Simulation summary

crystal & space group & experiment & functional & remark & result \\
\hline
δ-hafnium(III) nitride & - & volume 11.53 Å³/atom (diffraction) & LDA & - & V/N 11 A^3/atom \\
Ru4NiPt3P4 & P-43m & - & BEEF-vdW & doubtful & DOS within ~0.4 eV of EF 0.536 states/eV per atom \\
BaIrRhB2 & I-4m2, no. 119 & - & PBEsol & - & lowest optical-branch frequency at the BZ center (negative for an imaginary mode) 77.89 cm^-1; phonon resistivity ρph perpendicular to c at room temperature 24.51 micro-ohm cm; c-axis electron-phonon resistivity at room temperature 40.95 micro-ohm cm; electron-phonon coupling strength λ 0.265; electron mean free path at room temperature 11.69 nm \\
Cu2TlInSe4 & I-4, no. 82 & - & MS0 & doubtful: it includes the strain energy of another functional's geometry & enthalpy of formation -0.3 eV atom⁻¹ \\